Computed values

formula & space group & system & functional & volume [Å³/atom] & experiment \\
\hline
TaNb3Mo3Pt & Pmmm & - & PBEsol & 16 & - \\
Ca2AuO2I & R-3m & - & r2SCAN & 22 & - \\
ZnTe & F-43m & -1.2% uniaxial strain along [001] & PBEsol & 28 & unstrained ZnTe (F-43m): volume = 28.22 Å³/atom (diffraction) \\
Pb3Hg2Se5 & R3m & - & optB88-vdW & 37 & - \\
NbRh2Pt & P4/mmm & - & TM & 15 & - \\
MgSnO3 & P21/m & - & PBEsol & 13 & - \\
YMo5 & P4/mmm & - & TPSS & 17 & - \\
Ca2MgY3Te3Se3 & Cm & - & r2SCAN & 27 & - \\
ScSbSe & P4/nmm & - & PBEsol & 23 & - \\
ordered ZnSn0.5Ge0.5As2 & I-4 & - & PET-OMat-S (machine-learned potential) & 25 & - \\
CaO & P6_3/mmc & - & PET-OMAD-S (machine-learned potential) & 13 & CaO (Fm-3m): volume = 13.92 Å³/atom (298 K, diffraction) \\
ordered Sc0.75Al0.25N & I4/mmm & under an applied pressure of 2.5 GPa & HSE06 & 11 & - \\
Ag2SnSb2 & R-3m & - & PBEsol & 24 & - \\
Rb2ZrClI3Br2 & Cm & +1% axial strain in the [001] direction & vdW-DF3-opt2 & 37 & - \\
Al6P2AsSb3 & P3m1 & -1.5% (11-20) biaxial strain & HSE06 & 25 & - \\
Ni2Al & Cmc2_1 & under an applied pressure of 2.5 GPa & MACE-MPA-0 (machine-learned potential) & 12 & - \\
WNi2 & Cmcm & - & r2SCAN+rVV10 & 12 & - \\
ScBiSe & P4/nmm & - & PBEsol & 24 & - \\
C16 Zr2Ni & - & - & HSE06 & 18 & volume = 18.47 Å³/atom (diffraction) \\
PbHgSSe & P3m1 & - & PBEsol & 28 & - \\
AgAl & Pmmn & - & LDA & 16 & AgAl (R-3m): volume = 17.18 Å³/atom (diffraction) \\
LiZrRhGe & F-43m & - & PET-MAD-S 1.6 (machine-learned potential) & 15 & - \\
ZnCd2Al2Se6 & P1 & - & LDA & 25 & - \\
SrZn2Cl5F & Cm & - & r2SCAN & 28 & - \\